{"compound": "CsCdBr3", "space_group": "P63/mmc", "method": "DFT (PBEsol)", "unit-cell parameter a [Å]": 7.619, "lattice parameter c [Å]": 6.705, "density ρ [g/cm3]": 4.779, "mean nearest-neighbor separation [Å]": 2.977, "average distance from Cd to its 6 nearest neighbors [Å]": 2.769, "observed": "a = 7.681, c = 6.726 Å, density 4.77 g/cm³ (hexagonal)"}
{"compound": "HfSe4Sn", "space_group": "I41/a", "system": "(0 0 1)-oriented surface, thickness t = 13.7 Å", "method": "PET-OMat-S (machine-learned potential)", "surface energy [J/m²]": 0.33}
{"compound": "In3P2Sb", "space_group": "Imm2", "system": "(010) surface, 19.3 Å film", "method": "r2SCAN meta-GGA", "calculated minimum direct band gap [eV]": 0.636}
{"compound": "tungsten disulfide (WS2)", "system": "V_S× in a sheet, periodic cell with 36 atoms", "method": "HSE06@PBE", "IP [eV]": 5.89}
{"compound": "CHf4N", "space_group": "Cmmm", "method": "DFT-LDA", "ΔHf [eV atom⁻¹]": -1.20}
{"compound": "ilmenite-type lithium niobate", "method": "SevenNet-l3i5 (machine-learned potential)", "cell volume per atom [Å³/atom]": 11.7, "observed": "volume 11.26 Å³/atom (diffraction)"}
{"compound": "Cu", "space_group": "Fm-3m", "system": "Ag substituting for Cu, 1 in 27", "method": "DFT (PBE)", "unit-cell parameter a [Å]": 3.655, "average bond length at the dopant site (12 nearest neighbors) [Å]": 2.627, "relative change in mean atomic volume [%]": 1.923}
{"compound": "Hg3Se2Te2Zn", "space_group": "Cm", "method": "DFT (PBEsol)", "separation of the closest pair of atoms [Å]": 2.527}
{"compound": "AlB2N3", "space_group": "I-4m2", "method": "HSE06@PBE", "calculated electronic band gap [eV]": 4.58}
{"compound": "ordered TiGa0.5Al0.5", "space_group": "Pmmm", "system": "(1 1 0)-oriented surface, thickness t = 6.9 Å", "method": "DFT (PBE)", "DOS within ~0.2 eV of EF [states/eV per atom]": 1.182}
{"compound": "hafnium nitride (HfN)", "space_group": "P63/mmc", "system": "V_Hf×, periodic cell with 36 atoms", "method": "rev-vdW-DF2", "DOS within ~0.4 eV of EF [states/eV per atom]": 0.234}
{"compound": "berndtite (tin disulfide)", "space_group": "P-3m1", "system": "isolated sheet, 1L", "method": "optB86b-vdW", "hole effective mass (harmonic mean over directions) [m₀]": 0.460}
{"compound": "AgBaNiP2", "space_group": "I-4m2", "method": "DFT-LDA", "remark": "doubtful: it includes the strain energy of another functional's geometry", "ΔHf [eV atom⁻¹]": -0.51}
{"compound": "RuNi2Si3", "space_group": "P-4m2", "method": "DFT-LDA", "unit-cell parameter a [Å]": 3.683, "density ρ [g/cm3]": 6.457, "mean nearest-neighbor separation [Å]": 2.308, "average distance from Ru to its 10 nearest neighbors [Å]": 2.586}
{"compound": "Se5Te", "space_group": "P1", "system": "Te_Se× (site 2 of 6), periodic cell with 36 atoms", "method": "PBE+D3", "remark": "doubtful: the k-points may have missed a band edge, or a crossing of bands", "calculated maximum bandgap in the neighbourhood of the Fermi energy [eV]": 0.709, "calculated highest occupied to lowest unoccupied eigenvalue gap [eV]": 0.709}
{"compound": "PtSe2Te2Ti", "system": "isolated sheet", "method": "DFT (PBEsol)", "remark": "doubtful", "electron affinity [eV]": 4.63}
{"compound": "ordered Sn0.75Si0.25C", "space_group": "P-43m", "method": "r2SCAN meta-GGA", "cell volume per atom [Å³/atom]": 14.4}
{"compound": "CuPt-ordered InP0.5As0.5", "space_group": "R3m", "system": "(11-20)-oriented surface, thickness t = 8.4 Å", "method": "r2SCAN meta-GGA", "surface energy [J/m²]": 0.62}
{"compound": "Pt3Se5Te", "space_group": "P3m1", "system": "V_Pt× (site 2 of 3), periodic cell with 36 atoms", "method": "PBE+D3(BJ)", "mean outward displacement of first-shell atoms from the defect site [Å]": 0.080, "maximum host-atom displacement Δr_max [Å]": 0.167}
{"compound": "Ge2NbTi", "space_group": "Cmmm", "system": "Ta_Ti, 12.5% Ta doping", "method": "revTPSS", "DOS within ~0.4 eV of EF [states/eV per atom]": 0.551}
{"compound": "beta-yttrium disilicate", "system": "(1 1 0)-oriented surface, thickness t = 16.3 Å", "method": "vdW-DF-cx", "IP [eV]": 6.20}
{"compound": "CoCu", "space_group": "P-6m2", "system": "(11-20) surface, 4.9 Å film", "method": "DFT (PBEsol)", "net spin moment [μ_B/atom]": 0.90}
{"compound": "N3NbV2", "space_group": "P-6m2", "system": "N_i×, periodic cell with 24 atoms", "method": "LAK", "DOS within ~0.4 eV of EF [states/eV per atom]": 0.254}
{"compound": "δ-dinickel silicide", "method": "DFT (PBEsol)", "cell volume per atom [Å³/atom]": 10.6, "observed": "volume 10.87 Å³/atom (diffraction)"}